Calculated properties

With HSE06, we obtain for AgBrF4 [I4/mcm] a computed least direct gap of 3.32 eV.

Calculations on CaCrSiS$_{4}$ [I$\bar{4}$] with r²SCAN+rVV10 yield a largest atomic moment of 3.31 μB, a magnetisation of 0.00 T and a lead of parallel spins over the best other order of -4.1 meV per magnetic atom.

Calculations on Co$_{3}$Ni$_{2}$Be$_{4}$B [P4/mmm] with r2SCAN yield a shear modulus of 140 GPa and a Young's modulus of 349 GPa.

With HSEsol, we obtain for CsLaCdTe$_{3}$ [Cmcm] a volume of 39.2 Å³ per atom. Experiment gives it a volume of 39.28 Å³/atom (293 K, diffraction).

With r2SCAN, we obtain for Na$_{2}$BaF$_{4}$ [Pnma] a volume of 15.1 Å³ per atom.

Calculations on NaScPb [F$\bar{4}$3m] with r2SCAN yield a density of 5.21 g/cm³, an energy above competing phases of 207 meV/atom and a cohesive energy of 2.86 eV/atom.

With r²SCAN+D4, we obtain for PBrCl$_{3}$ [Cm] a magnetic moment of 0.00 μB per atom.

Calculations on sodium yttrium carbonate (NaY(CO$_{3}$)$_{2}$) [R3m] with HSE06 yield a computed least direct gap of 5.67 eV, a density of 3.36 g/cm³ and an energy above competing phases of 84 meV/atom.

Calculations on Rb$_{2}$SbBrCl$_{4}$ [Cm] with HSE06 yield a computed band gap of 3.92 eV.

With r2SCAN, we obtain for AgAsSe$_{2}$ [C2/c] a formation energy of -0.12 eV per atom. In experiments on AgAsSe2 (phase not stated), the formation enthalpy is -54.4 kJ/mol (298 K, EMF).

With the learned potential PET-MAD, at its own relaxed structure and not DFT's, we obtain for YBi$_{3}$O$_{4}$S$_{2}$ [Amm2] a volume, as a learned potential alone relaxes it of 17.46 Å³ per atom, a formation energy, as a learned potential alone relaxes it of -1.631 eV per atom and an energy above rivals, as a learned potential alone relaxes it of 52 meV per atom.

With r2SCAN, we obtain for Fe$_{2}$Rh$_{3}$ [I4/mmm] a computed band gap of 0.00 eV.